Calculated properties

* Ni7Pd2Fe2Mn (space group P4mm): PET-OMat-S (machine-learned potential) elastic stiffness constant C44 121.3 GPa
* Ge2ZrSiO6 (space group P4/mmm): DFT (LDA) (remark: doubtful) mh* (harmonic average over directions) 1.446 m_0
* lutetium pyrosilicate (space group Fd-3m): hybrid DFT (HSE06) computed lowest direct band-gap energy E_dir 7.236 eV; vs experiment: Lu2Si2O7 (C2/m): optical gap 7.15 eV (10 K, exciton peak in synchrotron VUV luminescence excitation)
* BiSbSeTe2 (space group Cm): PBE+D3 V/N 31.7 Å³ per atom
* ordered Zr0.25Ti0.75O2 (space group P2), at 5 GPa: GFN1-xTB (tight binding) lowest zone-center optical phonon frequency (negative if imaginary) 122.9 cm-1
* Al6NiRh2Ru3 (space group Immm): DFT-PBE heat of formation -0.85 eV atom⁻¹
* Ti10Ge5Si (space group Amm2): PET-OMAD-S (machine-learned potential) heat of formation -0.78 eV atom⁻¹
* GaB2N2P (space group P3m1), at 15 GPa: GW (G0W0 from PBE) computed VBM–CBM gap 1.28 eV